Task: estimate the MACE-MPA-0 (machine-learned potential) result for the Ta-Al compound TaAl₃ [No. 139] (lattice parameters set to VAl₃ values).
Answer: shear modulus (VRH average) 141.6 GPa, Young's modulus E in the Hill approximation 346.5 GPa, C11 309.1 GPa, C12 201.1 GPa, C13 104.8 GPa and C33 443.8 GPa

Task: estimate the PET-MAD-S 1.6+D3(BJ) (machine-learned potential) result for CsRbMg2I6 [P-6m2].
Answer: C44 4.27 GPa, VRH Poisson's ratio 0.287, speed of sound (longitudinal, polycrystalline) 2.537 km s⁻¹, transverse sound velocity v_t of the polycrystalline aggregate 1.386 km s⁻¹ and Debye temperature from elastic wave velocities 135.2 K

Q: What does MACE-MPA-0 (machine-learned potential) give for the strontium hafnium titanium oxide Sr₂HfTiO₆ [No. 123] ((001)-plane biaxial strain: +3%)?
A: The strain energy E_s is 24.41 meV per atom and the average in-plane stress (tensile positive) is 9.277 GPa.

Q: What does PBE give for the yttrium erbium iron selenide YErFeSe₄ [No. 36]?
A: The formation energy from the elements is -1.56 eV/atom.

Task: estimate the SevenNet-0 (machine-learned potential) result for the Sm-La compound SmLa [No. 123].
Answer: shear modulus (VRH average) 4.10 GPa, Young's modulus E in the Hill approximation 11.75 GPa, C11 34.95 GPa, C12 27.79 GPa, C13 26.76 GPa and C33 36.84 GPa

Task: estimate the WC result for the cesium rubidium silver fluoride Cs₂RbAgF₆ [No. 225].
Answer: DOS within ~0.2 eV of E_F 0.979 states/eV per atom

When Ir (Fm-3m) is measured, the shear modulus is 210 GPa (fcc, 293 K), the Young's modulus is 528 GPa, the C11 is 580 GPa (single crystal, 300 K) and the C12 is 242 GPa (single crystal, 300 K).
Q: What does PBE give for fcc Ir?
A: The DOS within ~0.2 eV of E_F is 0.951 states/eV per atom, the ⟨v_F⟩ is 7.722 10⁵ m/s, the shear modulus (VRH average) is 208.7 GPa, the Young's modulus E in the Hill approximation is 520.0 GPa, the C11 is 546.6 GPa and the C12 is 238.1 GPa.

Q: What does r2SCAN+D4 give for Ga4P3As [Amm2]?
A: The transverse sound velocity v_t of the polycrystalline aggregate is 3.522 km s⁻¹ and the Debye temperature from elastic wave velocities is 423.8 K.